Calculated properties

An atomically thin sheet of rhombohedral S1 Se1 Ti1 (R3m, no. 160) (2-layer stack) was studied in DFT (r2SCAN) (remark: doubtful: the smearing may have much effect on the result), where its ionization potential (IP) equals 6.49 eV.
Within PBE+D3, a monoclinic Ag1 Al3 Cu2 O6(100) slab (C2/m, no. 12) (19.4 Å slab) (remark: doubtful) is found to have an ionization potential (IP) of 5.31 eV.
Within optB86b-vdW, a tetragonal O4 Pa1 Y1(110) slab (I4_1/amd, no. 141) (7.5 Å slab) is found to have an ionization potential (IP) of 5.11 eV.
A chromium-on-tungsten substitution in a sheet of Mo1 Se4 W1 (dopant: Cr, 25%) was studied in DFT (r2SCAN) (remark: doubtful), where its ionization potential (IP) equals 5.40 eV.
Within r2SCAN+D3(BJ), a sheet of GaS (R-3m) (1 layer) is found to have an ionization potential (IP) of 6.43 eV. In the lab, GaS (P63/mmc) shows an ionisation energy of 6.5 eV (ultraviolet photoemission in ultrahigh vacuum).
Within DFT (PBEsol), an orthorhombic calcium dibromide(001) slab (4.3 Å slab) is found to have an ionization potential (IP) of 7.42 eV.
a trigonal Al5 Ga1 N6(10-10) slab (P31m, no. 157) (4.7 Å slab) was studied in DFT (PBEsol), where its ionization potential (IP) equals 5.47 eV.
a zinc-blende gallium monoarsenide(110) slab (8.1 Å slab) was studied in DFT (PBE), where its ionization potential (IP) equals 4.98 eV. Experimentally, it has an ionisation energy of 5.4 eV (single crystal, (110) face, cleaved surface, photoelectric yield spectra).